PET-MAD-S 1.6 (machine-learned potential) predicts that the Ti-Nb-Ru-Al compound TiNbRu3Al3 (space group Pmm2) has a formation enthalpy of -0.46 eV per atom.
HSE06 gives the magnesium cadmium selenide Mg3Cd4Se7 (space group R3m) a volume of 27.9 A^3/atom.
PBEsol predicts that the Hf-Mn-Co compound Hf3MnCo2 (space group P-3m1) has a volume of 15.2 A^3/atom.
MS1 gives iron monoboride (FeB) (space group Pnma) (up-up-down-down antiferromagnetic order) a total magnetic moment per atom of 0.00 μB per atom. Measurements on FeB (Pnma) find a saturation moment per atom of 0.56 μB (extrapolated to 0 K).
PBEsol predicts that Cu4Zn2SiGeSe4Te4 (space group Amm2) has a formation enthalpy of -0.23 eV per atom.
r2SCAN+rVV10 gives Sb2STe2 (space group P2/m) ([010] axis strained uniaxially by +2%) a strong-absorption onset (α = 10 μm⁻¹) of 0.942 eV, a reflectivity at 589 nm of 63.24 %, a RI at 589 nm of 5.166, a k at 589 nm of 4.265, a RI at 193 nm of 0.987 and a k at 193 nm of 1.449.
HSE06+D3 gives carbon tetraiodide (CI4) (space group I-42m) ([110] axis strained uniaxially by +1.6%) a theoretical E_g of 2.14 eV.
MACE-MPA-0 (machine-learned potential) gives the manganese iron cobalt silicide MnFeCo2Si2 (space group Pmc21) a modulus of rigidity (Hill average) of 69.19 GPa, a VRH Young's modulus of 178.4 GPa, a Poisson's ratio (Voigt–Reuss–Hill average) of 0.289, a longitudinal sound speed in the polycrystalline material of 5.862 km s⁻¹, a polycrystalline shear wave velocity of 3.193 km s⁻¹ and an elastic Debye temperature θ_D of 468.2 K.
PBEsol+DMFT predicts that the Co-Cu compound Co5Cu3 (space group R-3m) (+2.25% (0001) biaxial strain, out-of-plane dimension fixed) has a largest paramagnetic-state d-shell local moment at long times of 1.165 μB, an instantaneous d-shell moment (maximum over sites) of 1.695 μB and a mass enhancement factor of 2.896.
MACE-MPA-0 (machine-learned potential) predicts that MgNi4Ga3 (space group R-3m) (remark: without LO-TO splitting) has a maximum zone-center phonon frequency (no LO-TO splitting) of 307 cm⁻¹.
PBEsol gives the barium sodium hafnium selenide BaNa2HfSe4 (space group I-42m) a harmonic average of the effective mass of holes over crystal directions of 0.915 mₑ.
r²SCAN gives the indium aluminum antimonide In6AlSb7 (space group R3m) (uniaxial [1-100] strain of +1.5%, laterally clamped) (remark: doubtful: the gap is so narrow that the bands may be crossed or inverted) a theoretical minimum direct band gap of 0.103 eV.
HSE06 gives PdCoNi2Si8 (space group R-3m) (at 6 GPa) a DOS near E_F (about ±0.4 eV) of 0.147 states/eV per atom.
HSE06 predicts that Hf2CuCo3 (space group P63/mmc) has a theoretical E_g of 0.00 eV.
vdW-DF3-opt1 gives ZrTeSe (space group P1) (ordered P1 structure with 54% unlike-atom pairs) a DOS near E_F (about ±0.4 eV) of 0.354 states/eV per atom.
HSE06@PBE predicts that carbon (C) (space group Cmcm) has a theoretical minimum direct band gap of 4.655 eV. In experiments on C (diamond, Fd-3m), the smallest direct gap is 7.3 eV.
WC gives GaBN2 (space group P3m1) a volume of 8.6 A^3/atom.
r²SCAN gives Cd5S2Se2Te (space group P1) (remark: doubtful: the gap is so narrow that the bands may be inverted) a harmonic average of the effective mass of holes over crystal directions of 0.363 mₑ.
SevenNet-l3i5 (machine-learned potential) predicts that OsSbP (space group Pmn21) (remark: without LO-TO splitting) has a maximum zone-center phonon frequency (no LO-TO splitting) of 409 cm⁻¹.
HSE06 gives Li4Ba2SrCaP4 (space group C2/m) (+0.75% uniaxial strain along [100]) a volume of 22.9 A^3/atom.
r²SCAN gives the vanadium gallium oxide VGa2O4 (space group Imma) a DOS near E_F (about ±0.4 eV) of 0.105 states/eV per atom and a spin polarisation near the Fermi level of 64.56 %.
r2SCAN-L gives Ba2ZnAsSb (space group Cmc21) (remark: doubtful: it includes the strain energy of another functional's geometry) a formation enthalpy of -1.06 eV per atom.
r²SCAN predicts that the indium fluoride In2F3 (space group C2/m) has a formation enthalpy of -2.26 eV per atom.
PBEsol predicts that CmS2 (space group Fm-3m) has a B_0 of 77 GPa.
r²SCAN gives the magnesium vanadium oxide Mg2V3O8 (space group C2/m) (under biaxial strain of -3% in the (001) plane) a total magnetic moment per atom of 0.08 μB per atom.
PBEsol predicts that zinc hexafluorozirconate (ZnZrF6) (space group P-31c) (using the ZnTiF6 cell parameters) has a B_0 of 49 GPa.
vdW-DF-cx predicts that the rubidium yttrium indium bromide RbYIn2Br6 (space group R3) (using the RbYIn2Cl6 cell parameters) has a theoretical E_g of 2.78 eV.
PBEsol+DMFT gives the nickel thallium arsenide Ni5TlAs (space group P4/mmm) (using the Ni5AlAs cell parameters) a largest paramagnetic-state d-shell local moment at long times of 0.041 μB, an instantaneous d-shell moment (maximum over sites) of 0.965 μB and a mass enhancement factor of 1.335.
PBEsol gives Ge3C2 (space group I-4m2) (using the Si3C2 cell parameters) (remark: doubtful) a DOS near E_F (about ±0.2 eV) of 0.406 states/eV per atom.
WC predicts that the sodium scandium bismuth oxide NaSc2BiO6 (space group R3) has an electron effective mass m* of 0.66 mₑ.
HSE06+D3 gives C4H4N6O5 (space group P21/c) a lattice constant a of 5.672 Å, a b of 15.87 Å, a length of lattice vector c of 9.198 Å, a mass per unit volume of 1.943 g/cm3, an average nearest-neighbor distance ⟨d_NN⟩ of 1.186 Å and a β (conventional cell) of 116.8 deg. In the lab, it shows a = 5.723 Å (295 K, synchrotron powder X-ray diffraction, on the paper's own axes).
PBEsol gives BaBF5 (space group Pmn21) a formation enthalpy of -3.41 eV per atom.